Computed values

GGA-PBEsol run on GaAlNP (Pmc21) finished: volume = 15.0 Å³ per atom
r²SCAN run on WAs2O7 (P2_1/c, monoclinic) finished: electron effective mass = 1.16 electron masses
GGA-PBEsol run on orthorhombic LiCuVO4, under biaxial strain of -1.5% in the (010) plane finished: lattice constant a = 5.553 Å, lattice constant b = 5.800 Å, lattice constant c = 8.579 Å, density = 4.458 g/cm³, mean distance to the nearest neighbour = 1.804 Å, shortest distance from O to its first shell of neighbours = 1.672 Å; vs experiment: LiCuVO4 (Imma): a = 5.652, b = 5.81, c = 8.75 Å (diffraction, on the paper's own axes)
mBJ run on SrMgHfZrO6 (Pmm2, orthorhombic) finished: computed smallest direct gap = 4.710 eV
r²SCAN run on ordered Sn0.5Si0.5O2 (Cmmm, orthorhombic) finished: volume = 9.8 Å³ per atom
SevenNet-0 (machine-learned potential) run on BeZnO2 (P3m1) finished: formation energy = -1.97 eV per atom
MACE-MPA-0 (machine-learned potential) run on In2AlAs3 (I-4m2, tetragonal), -3% strain applied along the [110] axis (remark: without LO-TO splitting) finished: highest zone-center phonon = 324 cm⁻¹
optB88-vdW run on Pb2ZnF6 (I4/mmm, tetragonal), pressurized to 2.5 GPa finished: hole mass (harmonic mean over directions) = 1.201 m_e
GGA-PBEsol run on SnSi7Ge8 (P-4m2), at 6 GPa finished: change in volume = -6.454 %
GGA-PBEsol run on Sb6SSe4Te4, 2D form finished: formation energy = -0.18 eV per atom
LDA run on LaLuSc2O6 (I-42m, tetragonal) (remark: doubtful: it includes the strain energy of another functional's geometry) finished: formation energy = -3.78 eV per atom
PBE+D3(BJ) run on ZrSSe (P3m1, trigonal), fixed SnSSe cell finished: computed band gap = 0.58 eV; vs experiment: ZrSSe (P-3m1): band gap 1.46 eV (single crystal, n-type, approximate)
r²SCAN run on Ge5Sn7 (P3m1, trigonal) (remark: doubtful) finished: elastic constant C44 = 25.60 GPa, Poisson's ratio (Hill average) = 0.236, Vickers hardness (empirical estimate) = 4.923 GPa, longitudinal speed of sound in a polycrystal = 4.136 km/s, transverse speed of sound in a polycrystal = 2.433 km/s, elastic Debye temperature = 258.4 K
GGA-PBEsol run on CrN (P6_3mc, hexagonal) finished: density of states within about 0.4 eV of the Fermi level = 0.628 states/eV per atom
LDA run on ordered Ge0.25Si0.75 (Pmn2_1, orthorhombic), under biaxial strain of -1.5% in the (001) plane (remark: without LO-TO splitting) finished: highest zone-center phonon = 516 cm⁻¹; vs experiment: Ge0.25Si0.75 (diamond-type random alloy, Fd-3m): highest zone-centre phonon 502 cm⁻¹ (film, 300 K, Raman scattering)
GGA-PBE run on Al3P2As (P3m1, trigonal) finished: computed smallest direct gap = 2.316 eV
GGA-PBEsol run on Cu3Ga (Pm-3m), on the lattice of Ni3Ga finished: density of states within about 0.2 eV of the Fermi level = 0.270 states/eV per atom, mean Fermi velocity = 11.31 10⁵ m/s
PBE+D3(BJ) run on CuC2N2S2 (P-1) finished: volume = 16.7 Å³ per atom; vs experiment: volume 17.25 Å³/atom (300 K, diffraction)
LDA run on CuPt-ordered Ga0.5Al0.5As (R3m, rhombohedral), -2.25% strain applied along the [0001] axis (remark: without LO-TO splitting) finished: highest zone-center phonon = 375 cm⁻¹
GGA-PBEsol run on BaPTe3 (P21/c) finished: mean distance from the Te site to its first shell of neighbours = 2.468 Å
GGA-PBE run on cubic perovskite SrSnO3 finished: volume = 13.8 Å³ per atom; vs experiment: SrSnO3 (Pnma): volume 13.13 Å³/atom (diffraction)
PBE0 run on MnZnSe2 (P3m1) finished: magnetic moment = 1.25 μB per atom
rev-vdW-DF2 run on Cd8S3Se3Te2 (P4mm) finished: formation energy = -0.45 eV per atom
rev-vdW-DF2 run on W2MoSi6 (C2/m, monoclinic), -1.5% strain applied along the [100] axis finished: density of states within about 0.2 eV of the Fermi level = 0.081 states/eV per atom